Q: What does PBEsol give for Ba2Sr2Sn3Si (Imm2)?
A: The volume is 34.2 Å³ per atom.

Task: estimate the PBEsol result for Sr<sub>2</sub>InGe<sub>2</sub> (P4/mbm, No. 127).
Answer: formation energy -0.55 eV per atom

Q: What does r2SCAN give for CaPdPb (P-62m, No. 189)?
A: The volume is 23.2 Å³ per atom.
Experimentally, it has a volume of 23.00 Å³/atom (diffraction).

Q: What does r2SCAN+rVV10 give for RbSc<sub>4</sub>Se<sub>5</sub> (P-6m2, No. 187)?
A: The theoretical band gap is 0.00 eV.

Task: estimate the r2SCAN, of the electrons alone, at long wavelengths result for AgBiS<sub>2</sub> (C2/m, No. 12).
Answer: refractive index 3.580 and birefringence 0.439

Task: estimate the r2SCAN+rVV10 result for Pb<sub>3</sub>SnSe<sub>3</sub>Br<sub>2</sub> (P3m1, No. 156).
Answer: density 6.88 g/cm³, energy above competing phases 44 meV/atom and cohesive energy 3.36 eV/atom

Q: What does r2SCAN+rVV10 give for NaBeF<sub>3</sub> (P2<sub>1</sub>, No. 4)?
A: The density is 2.58 g/cm³ and the cohesive energy is 4.87 eV/atom.

Q: What does r2SCAN+rVV10 give for Cs<sub>2</sub>PdPb<sub>6</sub> (P-62m, No. 189)?
A: The net magnetic moment is 0.00 μB per atom.

Task: estimate the r2SCAN result for YAuSi (P6<sub>3</sub>/mmc, No. 194).
Answer: density 8.40 g/cm³, cohesive energy 4.99 eV/atom and states at Fermi level 0.44 per eV per atom

Task: estimate the HSE06 result for NaTa(BO<sub>3</sub>)<sub>2</sub> (R-3c, No. 167).
Answer: theoretical band gap 5.72 eV

Q: What does HSE06 give for Cs<sub>2</sub>Cd(SeO<sub>3</sub>)<sub>2</sub> (R-3m, No. 166)?
A: The theoretical least direct gap is 5.40 eV, the density is 5.00 g/cm³ and the energy above competing phases is 0 meV/atom.

Q: What does r2SCAN+rVV10 give for Mg<sub>3</sub>O<sub>2</sub>(OH)<sub>2</sub> (P-3m1, No. 164)?
A: The net magnetic moment is 0.00 μB per atom.

Q: What does r2SCAN give for Tl<sub>3</sub>Bi (R-3m, No. 166)?
A: The volume is 30.9 Å³ per atom.

Task: estimate the PBEsol with the coupling to phonons result for SrGaGe (P3m1, No. 156).
Answer: Sommerfeld coefficient γ 7.19 mJ/(mol K²)

Task: estimate the r2SCAN with independent particles and HSE06's gap result for Rb<sub>3</sub>TeF (Pm-3m, No. 221).
Answer: electronic permittivity by independent particles 3.60, Abbe number 10.7, spread of the onset of absorption between polarisations 0.00 eV, limiting solar efficiency of a film 500 nm thick 3.8 % and absorption coefficient at 589 nm 0.00 per μm

Q: What does PET-OMAD, anharmonic (SCPH) (on a structure that the potential relaxed and DFT didn't) give for SrSn4Te5 (I4/mmm) (temperature: 300)?
A: The lowest static frequency in the superlattice at 300 K by SCPH in a learned potential is 6 cm⁻¹, the static frequency of the softest mode that doubles the cell at 300 K by SCPH in a learned potential is 12 cm⁻¹, the anharmonicity σ at 300 K by SCPH in a learned potential is 0.36 and the vibrational free energy at 300 K by SCPH in a learned potential is -81.6 meV per atom.